First-principles data

DFT-PBE run on SnS2 [Fd-3m] finished: mean atomic volume = 24.5 Å³/atom
EAM (force field) run on Pd finished: mean atomic volume = 14.7 Å³/atom; vs expt.: volume 14.71 Å³/atom (diffraction)
DFT-PBE run on GaMg2CuS4 [I-42m, no. 121] finished: mean atomic volume = 21.2 Å³/atom
rev-vdW-DF2 run on In2TeSe [P63mc, no. 186] finished: mean atomic volume = 33.2 Å³/atom